DFT results

[r2SCAN meta-GGA] NbWTi4Si2C8 (Pm, #6): cell volume per atom = 12.5 Å³ per atom
[r2SCAN meta-GGA] NbMo2CrN2 (P4mm, #99), under biaxial strain of +1% in the (001) plane (remark: doubtful): cell volume per atom = 12.2 Å³ per atom
[DFT (PBEsol)] Zr3O (P6322, #182), under biaxial strain of +1% in the (0001) plane: cell volume per atom = 17.6 Å³ per atom [measured: unstrained Zr3O (R-3c): volume 17.83 Å³/atom (diffraction)]
[WC] Hg4PbSe2Te3 (R3m, #160): cell volume per atom = 35.3 Å³ per atom
[r2SCAN meta-GGA] Cu3IrIn8 (Pm-3m), at 4.5 GPa: cell volume per atom = 20.0 Å³ per atom
[MACE-MPA-0 (machine-learned potential)] Hf5Fe (C2/m, #12), +1% [001] uniaxial strain: cell volume per atom = 19.9 Å³ per atom
[r2SCAN meta-GGA] Cd2PbSiP4 (I-42m, #121): cell volume per atom = 24.0 Å³ per atom
[CHGNet 0.3.0 (machine-learned potential)] Sr3CaAu6Ag2 (F222, #22), P = 1 GPa: cell volume per atom = 24.9 Å³ per atom
[DFT (PBEsol)] Ba2CuPd3Zn4 (C222): cell volume per atom = 20.1 Å³ per atom
[rVV10] carbon diselenide (P42/mnm, #136), P = 2 GPa: cell volume per atom = 25.2 Å³ per atom
[DFT (PBEsol)] Hf2NiSi2 (C2/m, #12): cell volume per atom = 15.3 Å³ per atom
[DFT (PBEsol)] Ni5Cu4Sn2Sb (P3m1, #156): cell volume per atom = 13.1 Å³ per atom
[DFT (PBEsol)] copper aluminum sulfide (P63/mmc, #194): cell volume per atom = 18.2 Å³ per atom [measured: CuAlS2 (I-42d): volume 18.38 Å³/atom (diffraction)]
[DFT (PBEsol)] PdNi2CoIn2 (Cmmm, #65): cell volume per atom = 16.6 Å³ per atom
[r2SCAN meta-GGA] ordered Cu2Te0.5Se2.5 (I4/m, #87): cell volume per atom = 18.6 Å³ per atom
[PET-OMAD-S (machine-learned potential)] Cs2NbI6 (Fm-3m, #225), under biaxial strain of +2.4% in the (110) plane: cell volume per atom = 41.7 Å³ per atom